Computed values

FeMnNi (space group No. 107), +0.75% uniaxial strain parallel to [001] by PBEsol (remark: not the ground state) -> N(E) within ~0.2 eV of EF 1.431 states/eV per atom, mean carrier speed at the Fermi energy 2.212 10⁵ m/s, spin polarization near the Fermi level 46.20 %, largest local spin magnetic moment μ_spin 2.257 μ_B
AsBi3Ca2Mg4 (space group No. 8) by MACE-MPA-0 (machine-learned potential) -> ΔHf -0.6 eV/atom
PrBiSe2Cl2 (space group P4mm), on the lattice of PrBiTe2Cl2 by PBE+D3(BJ) -> average nearest-neighbor distance 2.819 Å, average Se-site bond length (first coordination sphere) 3.114 Å
BST50 (BaSrTi2O6) (space group No. 225) by HSE03 -> computed band gap Eg 2.9 eV; vs experiment: BaSrTi2O6 (alloy, Pm-3m): band gap = 3.46 eV (film, optical absorption edge)